First-principles data

Formula	Space group	Case	Functional	Remark	Result	experimental value
V2RbCsAs4	F-43m, No. 216	-	HSE06 hybrid DFT	-	ΔE_f -0.30 eV per atom	-
Al7Pt	P2/m, No. 10	-	SG4	-	volume per atom 15.5 Å3/atom	-
Sb2Se2Te	R3m, No. 160	-2.4% uniaxial strain along [1-100]	r²SCAN+D3(BJ)	-	E_strain 3.589 meV atom⁻¹; σ (uniaxial, tension positive) -1.647 GPa	-
In5P3As2	C2, No. 5	-	r2SCAN meta-GGA	-	lattice parameter a 13.38 Å; lattice parameter b 5.986 Å; cell length c 9.462 Å; density ρ 5.060 g cm⁻³; avg. NN distance r_NN 2.576 Å; cell angle beta (conventional cell) 135.0 degrees	-
Nb3TaSe2	P4mm, No. 99	-	r²SCAN+rVV10	-	density of states N(E) averaged over approximately E_F ± 0.4 eV 0.535 states/eV per atom	-
CuAuSr2	Fm-3m, No. 225	-	AM05	-	volume per atom 26.4 Å3/atom	-
BaCaAg2As2	P-3m1	+1% biaxial strain in the (11-20) plane	HSE06 hybrid DFT	-	volume per atom 25.4 Å3/atom	-
YSrSi4	I-4m2, No. 119	on the lattice of SrYAl4	HSE06 hybrid DFT	-	density of states N(E) averaged over approximately E_F ± 0.2 eV 0.341 states/eV per atom	-
rock-salt BaO	Fm-3m	+0.5% biaxial strain in the (110) plane	r2SCAN meta-GGA	without LO-TO splitting	maximum zone-center phonon frequency (no LO-TO splitting) 106 cm-1	unstrained BaO (Fm-3m): highest zone-centre phonon = 146 cm⁻¹ (infrared TO mode)
Sb2GaP3	R3	-	r2SCAN meta-GGA	-	density ρ 4.433 g cm⁻³; avg. NN distance r_NN 2.501 Å; lattice parameter a 7.811 Å; cell length c 17.28 Å; mean distance between the antimony site and the 4 closest atoms 2.662 Å	-
hafnium disulphide	Pa-3, No. 205	-	r²SCAN+D3(BJ)	-	volume per atom 20.4 Å3/atom	-
Hg3Cd4MgSe8	P3m1, No. 156	-	r2SCAN meta-GGA	-	electron effective mass 0.05 m_0	-
Ga2Ag2S3Te	C2, No. 5	-1.5% biaxial strain in the (001) plane	HSE06 hybrid DFT	-	volume per atom 23.5 Å3/atom	-
MnCoRhSn	Pmmm	-	DFT (PBEsol)	-	frequency of the lowest Γ-point optical mode (negative values denote imaginary frequencies) 117.2 cm-1	-
Zr2Ta2GeSi	P4mm, No. 99	-	SCAN	-	density of states N(E) averaged over approximately E_F ± 0.2 eV 0.633 states/eV per atom	-
ZnCd2SSe2	P3m1, No. 156	-	r2SCAN meta-GGA	-	lattice parameter a 4.149 Å; cell length c 20.62 Å; density ρ 5.190 g cm⁻³; avg. NN distance r_NN 2.513 Å	-
AlGaN2	R3m, No. 160	at 6 GPa	HSE06 hybrid DFT	-	calculated minimum vertical band gap 4.294 eV	-
InPd3Mg2	R-3m, No. 166	-	HSE06 hybrid DFT	-	calculated VBM–CBM gap 0.00 eV	-
C2BrNO	P-1	-	HSE06+BSE	-	exciton binding energy (lowest direct state) 3.774 eV; lowest optically allowed excitonic transition energy 2.440 eV	-
HgPb2CdSTe3	Pm, No. 6	-	DFT (PBEsol)	-	ΔE_f -0.24 eV per atom	-
lead dibromide	Fm-3m, No. 225	-	r2SCAN meta-GGA	-	frequency of the lowest Γ-point optical mode (negative values denote imaginary frequencies) 45.98 cm-1	-
AuPdRhLa	Pmmm, No. 47	-	PET-OMAD-S (machine-learned potential)	-	volume per atom 18.5 Å3/atom	-
Mg2SeTe	P3m1, No. 156	-1.5% biaxial strain in the (0001) plane, other dimensions held	DFT (PBEsol)	-	E_strain 4.061 meV atom⁻¹; half-trace of the in-plane stress tensor (compression negative) -1.491 GPa	-
Al4CdMgO8	F-43m, No. 216	-	vdW-DF2	-	Voigt–Reuss–Hill shear modulus 73.44 GPa; VRH Young's modulus 189.7 GPa; maximum phonon frequency at Γ (simulation cell) 771.7 cm-1; Hill-averaged Poisson ratio 0.292; longitudinal sound speed in the polycrystalline material 7.866 km/s; S-wave velocity of the polycrystalline material 4.266 km/s	-
niobium phosphide	I41md, No. 109	-	vdW-DF3-opt1	-	calculated VBM–CBM gap 0.00 eV	band gap = 0 eV (non-centrosymmetric tetragonal, metallic, no gap)
AlMo	P63/mmc, No. 194	on the lattice of TaAl	r2SCAN meta-GGA	-	avg. NN distance r_NN 2.857 Å; mean distance between the molybdenum site and the 12 closest atoms 2.890 Å	-
CsGaS2	R-3m	on the lattice of CsScS2	HSE06 hybrid DFT	-	calculated minimum vertical band gap 2.311 eV	-
GaTiSc2O	P4/mmm, No. 123	-	HSE06 hybrid DFT	-	ΔE_f -1.47 eV per atom	-
BePb2SSe2	P-3m1	-	r2SCAN meta-GGA	-	density ρ 7.300 g cm⁻³; avg. NN distance r_NN 2.770 Å; lattice parameter a 3.963 Å; cell length c 10.26 Å; mean distance between the beryllium site and the 6 closest atoms 2.613 Å	-
NbVC2	R-3m, No. 166	-	DFT (PBEsol)	-	ΔE_f -0.54 eV per atom	-
Pt2TiSe3Te3	P3m1, No. 156	-	PET-OMat-S (machine-learned potential)	doubtful: it includes the strain energy of another functional's geometry	ΔE_f -0.49 eV per atom	-
Ir2Te	P63/mmc, No. 194	-	r2SCAN meta-GGA	without LO-TO splitting	maximum zone-center phonon frequency (no LO-TO splitting) 162 cm-1	-